W4Ta [R-3m, no. 166]; rev-vdW-DF2; volume: 16.2 Å³/atom
SnGeN2 [R-3m, no. 166]; PET-OMat-S (machine-learned potential); volume: 12.6 Å³/atom
LiCuV3O7 [P21/m, no. 11]; PBE+U; volume: 11.2 Å³/atom
Mn5Si3-type Mo5Si3; PBE; volume: 14.6 Å³/atom [measured: Mo5Si3 (I4/mcm): volume 14.17 Å³/atom (diffraction)]